Computed values

monoclinic zirconia; PET-OMat-S (machine-learned potential); bulk modulus 193 GPa; vs experiment: bulk modulus = 187 GPa (single crystal, average of single-crystal elastic constants from Brillouin scattering)
ordered W0.5Mo0.5N [#25]; DFT (PBE); bulk modulus 355 GPa
Na2ZnSiO4 (sodium zinc orthosilicate) [#20]; MACE-MPA-0 (machine-learned potential); bulk modulus 69 GPa
InGaAl2O6 [R3]; MACE-MPA-0 (machine-learned potential); bulk modulus 195 GPa
BaSr2Zr3O9 [#65]; rigid-ion Morse (force field); bulk modulus 181 GPa
ordered Ta0.5Nb0.5C [#187]; PET-OMat-S (machine-learned potential); bulk modulus 288 GPa
ordered Mg0.75Zn0.25O [#221]; CHGNet 0.3.0 (machine-learned potential); bulk modulus 133 GPa
2H-SnS2 [P-3m1]; PET-OMAD-S+D3(BJ) (machine-learned potential); bulk modulus 44 GPa; vs experiment: bulk modulus = 27.9 GPa
Al3BP2As2 [Pmm2]; DFT-LDA; bulk modulus 92 GPa
Na2SrSnO4 [P-6m2]; MACE-MPA-0 (machine-learned potential); bulk modulus 62 GPa
ordered Ga0.75In0.25As0.75Sb0.25 [#8]; PET-OMat-S+D3(BJ) (machine-learned potential); bulk modulus 58 GPa
In3P2Sb [P3m1]; DFT (PBE); bulk modulus 49 GPa
TaMo2W4Al [#123]; MACE-MPA-0 (machine-learned potential); bulk modulus 287 GPa
SnSi5Ge6 [#8]; MACE-MPA-0 (machine-learned potential); bulk modulus 69 GPa
Ni2Si (dinickel silicide) [#225]; r2SCAN meta-GGA; bulk modulus 185 GPa; vs experiment: Ni2Si (Pbnm, Pnma): bulk modulus = 147 GPa (third-order Birch-Murnaghan fit to 75 GPa, X-ray diffraction)
HgTe [F-43m]; DFT-LDA; bulk modulus 48 GPa; vs experiment: bulk modulus = 42.3 GPa
Ta4NbP5 [P-6m2]; DFT (PBEsol); bulk modulus 212 GPa
ordered Ge0.1Si0.9 [#160]; Tersoff (force field); bulk modulus 95 GPa
rock-salt HfN [Fm-3m]; PET-MAD-S 1.6 (machine-learned potential); bulk modulus 231 GPa; vs experiment: bulk modulus = 306 GPa (rock salt)
LiBiTi2O6 [P4/mmm]; MACE-MPA-0 (machine-learned potential); bulk modulus 169 GPa
ScTaO4 (scandium tantalate) [#119]; DFT (PBEsol); bulk modulus 177 GPa
SbAlP2 [#8]; MACE-MPA-0 (machine-learned potential); bulk modulus 40 GPa
ordered Cd0.5Hg0.5Co2O4 [#216]; CHGNet 0.3.0 (machine-learned potential); bulk modulus 76 GPa
ordered ZnS0.5Se0.25Te0.25 [#156]; Stillinger-Weber (force field); bulk modulus 95 GPa
Ta2TiVC4 [#12]; PET-OMAD-S (machine-learned potential); bulk modulus 282 GPa
TaWMoP3 [#38]; PET-OMat-S (machine-learned potential); bulk modulus 209 GPa
In2SnSiO7 [#8]; SevenNet-l3i5 (machine-learned potential); bulk modulus 106 GPa
ordered Mg0.5Cd0.25Zn0.25Se [#6]; PET-OMat-S (machine-learned potential); bulk modulus 47 GPa
3R-tungsten diselenide; GFN1-xTB (tight binding) (remark: doubtful: it relaxed to a cell whose proportions differ from the given one's by over 8%); bulk modulus 54 GPa; vs experiment: WSe2 (P63/mmc): bulk modulus = 72 GPa
ordered Ti0.5Zr0.5C [#123]; DFT (PBEsol); bulk modulus 243 GPa
Sn2PbSi [#160]; RPBE; bulk modulus 35 GPa
Sr2ZrTiO6 [P4/mmm]; r²SCAN+rVV10; bulk modulus 180 GPa